First-principles data

| compound | symmetry | theory | volume [Å³ per atom] | observed |
|---|---|---|---|---|
| NaI | Fm-3m | revPBE+D3 | 32 | volume 33.90 Å³/atom (diffraction) |
| rhombohedral Zn2GeO4 | - | r2SCAN meta-GGA | 13 | volume 13.41 Å³/atom (diffraction) |
| paramelaconite (Cu4O3) | - | r2SCAN+D4 | 12 | volume 12.09 Å³/atom (diffraction) |
| cubic Sc2O3 | Ia-3 | RPBE | 12 | volume 11.96 Å³/atom (diffraction) |